DFT results

PSr (P-62m, No. 189) by HSE03+SOC → calculated smallest direct gap 1.658 eV
LuO8Ta2Y (P2, No. 3) by r2SCAN+rVV10 → calculated smallest direct gap 4.965 eV
AsB4PSb2 (R3m, No. 160), -1% uniaxial strain parallel to [11-20] by DFT-r2SCAN → calculated smallest direct gap 1.406 eV
LaNa2Se4Y (P2/m, No. 10) by r2SCAN0 → calculated smallest direct gap 3.783 eV
4H-tin(IV) sulfide, (0001)-plane biaxial strain: +1% by DD-r2SCANH → calculated smallest direct gap 2.597 eV; vs experiment: unstrained SnS2 (CdI2 type (C6), P-3m1): smallest direct gap = 2.88 eV (direct transition, optical absorption)
MgO2 (Pa-3), -3% biaxial strain in the (001) plane by optB88-vdW → calculated smallest direct gap 3.947 eV; vs experiment: MgO2 (Pa-3): optical gap = 4.41 eV (nanostructure, UV-Vis absorption)
Mg2HgZn2Se5 (I-4m2) by DFT-HSE06 → calculated smallest direct gap 1.901 eV
potassium palladium(II) chloride (K2PdCl4) (P4/mmm, No. 123) by LDA (VWN) → calculated smallest direct gap 1.442 eV; vs experiment: optical gap = 1.83 eV (single crystal, 8 K, optical absorption)
Na3H2F (P-3m1) by PBE0 → calculated smallest direct gap 6.660 eV
MgS5Zn4 (I-4, No. 82) by DFT-HSE06 → calculated smallest direct gap 3.589 eV
GaB2N2P (I-4m2), at 9 GPa by M08-HX → calculated smallest direct gap 4.631 eV
MgO3Zn2 (I4/mmm, No. 139), (001)-plane biaxial strain: +0.75% by r2SCAN-L → calculated smallest direct gap 2.885 eV; vs experiment: MgO3Zn2 (alloy, P63mc): band gap = 3.99 eV (film, optical transmission)
aluminium antimonide (AlSb) (P42/mnm, No. 136) by DFT-HSE06 → calculated smallest direct gap 1.573 eV; vs experiment: AlSb (phase not stated): smallest direct gap = 2.3 eV (0 K, at zone centre)
ClCsHORb (P1, No. 1), (001) biaxial strain, ε_∥ = +1.5%, ε_⊥ = 0 by DFT-HSE06 → calculated smallest direct gap 4.663 eV
CaINSr (P-6m2, No. 187) by DFT-HSE06 → calculated smallest direct gap 3.138 eV
AlAsInP (R3m, No. 160), (0001) biaxial strain, ε_∥ = +3%, ε_⊥ = 0 by GLLB-SC → calculated smallest direct gap 1.740 eV
Ba3SSe2 (Immm), on the lattice of Sr3SSe2 by TM → calculated smallest direct gap 1.709 eV
AlGa2N5Sc2 (R3m, No. 160) by HISS → calculated smallest direct gap 4.119 eV
CaMoSe4 (I41/a, No. 88) by DFT-HSE06 → calculated smallest direct gap 0.779 eV
CdMgO2 (R-3m, No. 166) by DFT-HSE06 → calculated smallest direct gap 3.418 eV
CsMgBr3 (P63/mmc), on the lattice of CsMgI3 by B3LYP → calculated smallest direct gap 5.069 eV
Mg3Se2Te2Zn (R3m, No. 160) by B1WC → calculated smallest direct gap 2.248 eV
CdSe2Te2Zn3 (Cm, No. 8), (001)-plane biaxial strain: +1.2% by DFT-HSE06 → calculated smallest direct gap 1.450 eV, energy relative to the unstrained cell 1.876 meV/atom, mean in-plane stress, positive in tension 0.900 GPa
MgBe2S3 (Cc) by DFT-HSE06 → calculated smallest direct gap 4.404 eV
AlB3Ga2N2P4 (Cm, No. 8) by DFT-HSE06 → calculated smallest direct gap 1.055 eV
Al3AsP2 (C222, No. 21) by rSCAN → calculated smallest direct gap 1.827 eV
Pb2Zn3Se3Te2 (R3m) by DD-PBE0+SOC → calculated smallest direct gap 0.878 eV
mercuric selenide (HgSe) (P3221, No. 154), -1.5% uniaxial strain parallel to [1-100] by DFT-PBEsol → calculated smallest direct gap 0.637 eV; vs experiment: unstrained HgSe (F-43m): band gap = 0.0 eV (zero-gap material)
P4Sr (P21/c, No. 14) by WC → calculated smallest direct gap 0.547 eV
Bi2Ca2SSr2 (I4/mmm, No. 139), -1.5% uniaxial strain parallel to [001] by GW (G0W0@HSE06) → calculated smallest direct gap 1.376 eV
tolovkite (IrSbS) (P213) by DFT-HSE06 → calculated smallest direct gap 2.422 eV
Au2Cl3HgI (P1, No. 1) by DFT-HSE06 → calculated smallest direct gap 2.458 eV